DFT results

Task: estimate the DFT (r2SCAN) result for hexagonal YPtPdIn in P6₃mc, no. 186.
Answer: formation energy per atom -1.00 eV atom⁻¹

Task: estimate the hybrid DFT (HSE06) result for Ca2MgPt4Al3 in P-4m2 (remark: doubtful: it includes the strain energy of another functional's geometry).
Answer: formation energy per atom -1.07 eV atom⁻¹

Task: estimate the DFT (r2SCAN) result for tetragonal AuCd₂GaS₄ in I4̄2m, no. 121 (at the lattice parameters of AgCd₂GaS₄).
Answer: me* 0.12 m_e

Q: What does DFT (LDA) give for Cd6SnSSe6 in R3m?
A: The calculated energy band gap is 0.00 eV.

Task: estimate the RS-DDH result for trigonal TlNiAlF₆ in P312, no. 149 (under biaxial strain of +3.6% in the (0001) plane).
Answer: magnetic moment 0.22 μB/atom

Q: What does PET-OMat-S (machine-learned potential) give for cubic CaWF₆ in Fm3̄m, no. 225 (remark: without LO-TO splitting)?
A: The maximum zone-center phonon frequency (no LO-TO splitting) is 626 cm⁻¹.

Q: What does HSE12s give for monoclinic C₃H₉ClSi in P2₁/m, no. 11 (under biaxial strain of +1% in the (100) plane)?
A: The calculated Eg (direct) is 7.295 eV.

Q: What does hybrid DFT (HSE06) give for orthorhombic Nb₂MoO₈ in Cmm2, no. 35 ((001)-plane biaxial strain: +3%, cell clamped out of plane) (remark: doubtful: two programs disagree under PBEsol)?
A: The E_strained − E_unstrained is 38.16 meV per atom.

Q: What does DFT (r2SCAN) give for tetragonal CrGeO₄ in P4̄2₁m, no. 113 (at the lattice parameters of MoGeO₄)?
A: The average DOS within approximately ±0.4 eV of the Fermi level is 0.221 states/eV per atom, the degree of spin polarisation around EF is 97.55 % and the highest spin moment of any atom is 2.312 Bohr magnetons.

Q: What does DFT (PBEsol) give for orthorhombic Pd₂B in Pnnm, no. 58 (under biaxial strain of +1.5% in the (001) plane)?
A: The cell volume per atom is 12.6 A^3/atom.
In experiments on unstrained Pd2B (Pnnm), the volume is 12.47 Å³/atom (diffraction).

Task: estimate the DFT (r2SCAN) result for tetragonal MoSiC₂ in P4̄m2, no. 115 (pressurized to 5 GPa).
Answer: lowest optical phonon frequency at Γ (imaginary shown as negative) 208.8 cm⁻¹

Q: What does M06-SX give for monoclinic SnSb₂O₆ in C2/c, no. 15?
A: The calculated energy band gap is 0.63 eV.